First-principles data

Na4O5W (P-1) by DD-r2SCANH with spin-orbit coupling => computed Eg 6.59 eV
AgLaOS (P4/nmm) by r2SCAN+rVV10 => theoretical density 6.62 g/cm^3, energy relative to competing phases -28 meV per atom, cohesive energy (E_coh) 5.59 eV/atom; vs lab value: density 6.3 g/cm³ (directly measured, not from X-ray cell, measured density)
Pb7Rh (R-3) by DFT (r2SCAN) => theoretical density 11.09 g/cm^3, energy relative to competing phases 65 meV per atom, cohesive energy (E_coh) 3.14 eV/atom, D(EF) 0.52 per eV per atom
Mg2Zr2C (P-3m1) by phonons alone in PBEsol, at 300 K => electron MFP at 300 K 8.2 nm
B4V (Immm) by DFT (r2SCAN) => volume 7.8 Å³ per atom
La5MgPdCu (Amm2) by DFT (r2SCAN) => E_f -0.25 eV/atom
HgLi2O4Si (Pnma), temperature: 300, mass of: Hg, mass: 112.4 by Boltzmann equation in r2SCAN, with Hg's mass set to 112.4 => orientation-averaged phonon thermal conductivity at 300 K from the Boltzmann transport equation using r²SCAN and a modified mass for one element 3.71 W/(m·K), lattice thermal conductivity along the most conductive direction at 300 K (BTE, r2SCAN, atomic mass of one element changed) 4.87 W/(m·K), lattice thermal conductivity along the least conductive direction at 300 K (BTE, r2SCAN, one element's atomic mass modified) 3.02 W/(m·K), κL,max/κL,min at 300 K (r²SCAN, BTE, mass of one element modified) 1.62, orientationally averaged lattice thermal conductivity κl at 300 K with monoisotopic elements and mass substitution on one species (Peierls–Boltzmann equation, r2SCAN) 3.74 W/(m·K), average frequency-normalised phonon broadening at 300 K from Boltzmann transport in r2SCAN with a modified mass for one element 2.6 %
CaF8Pb2Ra (I-4m2) by DFT (r2SCAN) => theoretical density 6.66 g/cm^3, cohesive energy (E_coh) 4.67 eV/atom
Co2MoNb2Ta (Fmm2) by isotropic Eliashberg theory in PBEsol => superconducting transition temperature from isotropic Eliashberg theory 1.5 K
Cu3KTe2 (P-1) by DFT (r2SCAN) => E_f -0.36 eV/atom
BeMoO4 (I-4) by DFT (r2SCAN) => volume 19.1 Å³ per atom
Ca2CsF6Rb (Fm-3m) by r2SCAN+rVV10 => net magnetization 0.00 μB per atom
Y6PtI10 (P-1) by r2SCAN+rVV10 with independent particles and HSE06's gap => high-frequency dielectric constant ε∞ in the independent-particle approximation 7.04, theoretical maximum solar cell efficiency for a film 500 nm thick 28.0 %
Li3O9Ta2V (P3c1) by DFT (r2SCAN) => computed Eg 2.72 eV
Mg2PdSb (Fm-3m) by DFT (PBEsol) => theoretical density 6.02 g/cm^3, D(EF) 0.36 per eV per atom
Ga3LiSb2Se2 (P-4m2) by hybrid DFT (HSE06) => computed Eg 0.71 eV
B2MgO8Sn4 (P-4) by hybrid DFT (HSE06) => computed Eg 2.86 eV
LaS2Sc (R-3m) by isotropic Eliashberg theory in r2SCAN => superconducting transition temperature from isotropic Eliashberg theory 0.5 K
LiNaNb2O6 (Pc) by DFT (r2SCAN) => net magnetization 0.00 μB per atom
AlBe2Cl3Te2 (C2) by hybrid DFT (HSE06) => computed smallest direct gap 4.45 eV
PdSbSr (P63/mmc) by r2SCAN+rVV10 => theoretical density 6.48 g/cm^3, energy relative to competing phases -24 meV per atom, cohesive energy (E_coh) 4.06 eV/atom, D(EF) 0.77 per eV per atom
KLa4NbO15Ti3 (P-3) by DFT (r2SCAN) (remark: without LO-TO splitting) => highest-frequency Γ mode without LO–TO splitting 833 cm^-1
Ba3Sr (Pm-3m) by DFT (PBEsol) => logarithmic average phonon frequency ω_log 4.4 meV, London magnetic penetration depth of the defect-free crystal 101 nm, coherence length ξ of the defect-free superconductor 847 nm, λ⟨ω²⟩ 15 meV²
BH2N (Amm2) by HSE06+D3 => computed smallest direct gap 5.35 eV, theoretical density 1.23 g/cm^3, energy relative to competing phases 141 meV per atom; vs lab value: BH2N (tetragonal, P41212): density 1.115 g/cm³ (115 K, calculated from lattice parameters)
monoclinic silicon monoarsenide (C2/m) by r2SCAN+rVV10 => computed Eg 1.17 eV; vs lab value: band gap 1.45 eV (powder, diffuse reflectance)
Ba2BrF2 (P4mm) by optB86b-vdW => largest atom-resolved magnetic moment 0.06 Bohr magnetons, saturation magnetisation μ_0M_s 0.08 T, modulus of the electron spin polarization P(EF) 50 %
C2NiSc (Amm2) by DFT (r2SCAN) => E_f -0.39 eV/atom
CrHo2O6 (C2/c) by DFT (r2SCAN) => theoretical density 7.36 g/cm^3, energy relative to competing phases -7 meV per atom
In2PoSe2 (R3m) by r2SCAN+rVV10 => volume 30.0 Å³ per atom
LaPt (Cmcm) by DFT (r2SCAN) => theoretical density 10.96 g/cm^3, cohesive energy (E_coh) 6.08 eV/atom, D(EF) 0.74 per eV per atom
NaO6UV (Cmcm) by r2SCAN+rVV10 => net magnetization 0.00 μB per atom
BaMgSi (Pnma) by r2SCAN, harmonic => upper-to-lower edge frequency ratio of the lowest phonon band gap (r2SCAN, 1 if no gap) 1.31, ω_max (r2SCAN) 274 cm^-1, min ω_opt(Γ) (r2SCAN, < 0 if imaginary) 61 cm^-1, Ba phonon band center from r2SCAN 80 cm^-1, one-dimensional root-mean-square displacement of barium at 298 K from r2SCAN 0.114 Å, one-dimensional root-mean-square displacement of barium at 0 K from r2SCAN 0.0421 Å